Computed values

Within HSE06@PBE, the (111) surface of fluorite CdF2 [Fm-3m] (12.7 Å film) is found to have a computed min. direct gap of 5.358 eV. Measurements on bulk CdF2 (Fm-3m) find a smallest direct gap of 8.7 eV.
The neutral chlorine vacancy in a sheet of CoCl2 (periodic cell with 36 atoms) was studied in PW91, where its total spin magnetic moment of the cell equals 35 μ_B and its highest spin moment of any atom equals 2.508 μ_B.
Within GGA-PBE, Li2GeSe2S [Cc] is found to have an energy of mixing ΔE_mix (reference states: Li2GeS3 and Li2GeSe3, both in space group Cc) of 19.77 meV atom⁻¹.
The (010) face of MgZn3O4 [Cm] (6.5-Å-thick slab) was studied in rigid-ion Morse (force field), where its surface energy per unit area equals 1.27 J m⁻².
A 2D sheet of ScGe2SbS5 [P3m1] (1-layer slab) was studied in HSE06 hybrid DFT (remark: doubtful), where its computed bandgap equals 1.17 eV.
Within MACE-MPA-0+D3(BJ) (machine-learned potential), Ag4Zn2Si2S7O [P1] is found to have a ΔHf of -0.66 eV/atom.
zinc-blende ZnTe was studied in B3PW91, where its computed bandgap equals 2.29 eV. In the lab, it shows a band gap of 2.26 eV (298 K).
Within GGA-PBE, the (11-20) surface of PdAu [R-3m] (8.6 Å film) is found to have a mean nearest-neighbor separation of 2.787 Å, a distance between the top and bottom atomic planes of the slab of 7.115 Å and a minimum interatomic distance of 2.747 Å.